Calculated properties

a learned potential (on structures that it relaxed and DFT didn't) run on double perovskite barium indium tantalate, ion: Cu, by: interstitial, directions: 1 finished: MLIP migration barrier of interstitial Cu along the lowest-energy path = 0.99 eV
DFT (r2SCAN) run on Zr₂GaC in P6₃/mmc, No. 194, Fᵢ center finished: binding energy E_b of one inserted F atom = 3.96 eV, lattice volume expansion due to a single fluorine interstitial = 4.6 Å³, change in the cell's net magnetic moment due to a single fluorine interstitial = 0.00 Bohr magnetons
r²SCANh run on SrInP in Pnma, No. 62 finished: ΔH_f = -0.92 eV atom⁻¹
DFT (r2SCAN) run on TaMoB3 in Cmcm, (131) surface finished: γ_surf = 2.23 J/m^2
r²SCAN+rVV10 run on Bi₄SiTe₇ in P3̄m1, No. 164, Vac(Si)⁰ center, Si-rich growth conditions finished: E_f = -0.30 eV
DFT (r2SCAN) run on CaRu₄Bi₁₂ in Im3̄, No. 204 (remark: the magnetic order is undecided) finished: magnetization M = 0.03 Bohr magnetons per atom
r²SCAN+rVV10 run on Mg₃ZrCd₄ in P4/mmm, No. 123 finished: density = 6.20 g cm⁻³, E_compound − E_competing phases = 4 meV per atom, crystal binding energy relative to isolated atoms = 2.22 eV atom⁻¹, DOS at E_F = 0.33 per eV per atom
DFT (r2SCAN) run on Ta₃W₄ in I4/mmm, No. 139, (001) face finished: γ_surf = 3.48 J/m^2
r²SCAN+rVV10 run on ordered AgCd₀.₅Zn₀.₅ in P4/mmm, No. 123 finished: magnetization M = 0.00 Bohr magnetons per atom
DFT (r2SCAN) run on Cu8In4Al4PTe15 in P1 finished: magnetization M = 0.00 Bohr magnetons per atom
DFT (r2SCAN) run on Pd₅SnTe₂ in I4/mmm, No. 139 finished: magnetization M = 0.00 Bohr magnetons per atom
DFT (r2SCAN) run on LiCuP in P4/nmm finished: bulk modulus B = 66 GPa
DFT (r2SCAN) run on YHf₄N₅ in I4/m, No. 87 finished: density = 12.01 g cm⁻³, E_compound − E_competing phases = 55 meV per atom, crystal binding energy relative to isolated atoms = 7.24 eV atom⁻¹, DOS at E_F = 0.28 per eV per atom
DFT (r2SCAN) run on Ca₇Ru₁₆VO₄₈ in P3̄1m, No. 162 finished: bulk modulus B = 114 GPa
the study of a defect (r²SCAN, along one configuration coordinate) run on zinc-blende silicon carbide, Pd(Si) center finished: defect luminescence FWHM at room temperature = 0.34 eV, HR factor of the defect = 3.1
the study of a defect (r²SCAN, against HSE06's band edges) run on ordered Ga₀.₂₅Al₀.₇₅N in Pm, No. 6, Fe(Ga) center finished: E_f(defect) at E_F = (E_V + E_C)/2 for the most favorable chemical potentials = 1.41 eV
DFT-PBEsol run on NbMo2O6 in P42/mnm, (210) surface finished: γ_surf = 1.38 J/m^2
DFT (r2SCAN) run on tetragonal cerium dicarbide in I4/mmm, No. 139 finished: magnetization M = 0.00 Bohr magnetons per atom
hybrid DFT (HSE06) run on Ag₃B₅O₉ in P2₁2₁2₁, No. 19 finished: computed E_g (direct) = 3.28 eV, computed E_g^SOC = 3.21 eV
DFT (r2SCAN) run on Ba₆Ga₂O₈(O₂) in I4/m, No. 87 finished: shear modulus G = 25 GPa, E = 67 GPa
r²SCAN+rVV10 run on Ni₂SnSe₃ in P3̄m1, No. 164 finished: ΔH_f = -0.37 eV atom⁻¹
DFT (r2SCAN) run on cubic barium disilicide finished: average volume per atom = 25.5 Å³ per atom [experiment: BaSi2 (P-3m1): volume = 25.20 Å³/atom (diffraction)]
DFT (r2SCAN) run on GaSe₂ in Fdd2, No. 43 finished: average volume per atom = 24.9 Å³ per atom
r²SCAN+rVV10 run on InSbSe in P3̄m1, No. 164 finished: density = 5.53 g cm⁻³, E_compound − E_competing phases = 27 meV per atom, crystal binding energy relative to isolated atoms = 3.11 eV atom⁻¹
DFT (r2SCAN) run on YWO₄ in Cmmm, No. 65 finished: density = 7.16 g cm⁻³, E_compound − E_competing phases = 150 meV per atom, crystal binding energy relative to isolated atoms = 6.78 eV atom⁻¹
DFT (r2SCAN) run on SrIn2O4 in Pnma finished: shear modulus G = 72 GPa, E = 185 GPa
DFT (r2SCAN) run on W₂Al in P4₂/mnm, No. 136, (100) face finished: work function Φ = 4.66 eV
G0W0 from HSE06 (with r²SCAN's spin-orbit coupling added) run on LiIn₃As₂S₂ in P4̄m2, No. 115, start: HSE06 finished: minimum direct G0W0 band gap with spin-orbit coupling (HSE06 starting point) = 1.43 eV, E_g^dir − E_g (HSE06+G0W0, with SOC) = 0.00 eV
r²SCAN+rVV10 run on NaGaSi₂O₆ clinopyroxene, (110) face finished: depth of the conduction band minimum below the vacuum level in semilocal DFT = 2.69 eV, ionisation potential from a semi-local functional = 8.01 eV
RPA, on RPBE's structures run on Tb₂Ni₂In in Cmmm, No. 65, (010) face finished: E_ads^RPA(CO) = -1.81 eV
RPBE run on Zr₄AlGe₇ in I4̄m2, No. 119, (001) face, slab: large finished: RPBE ΔE_ads(*H) = 0.32 eV, RPBE adsorption energy of OH = -0.252 eV, relative adsorption energy E_ad(H) − E_ad(OH) at the RPBE level = 0.57 eV
DFT (r2SCAN) run on Sc₄GeS₂ in Cmcm, No. 63, (130) face finished: γ_surf = 0.91 J/m^2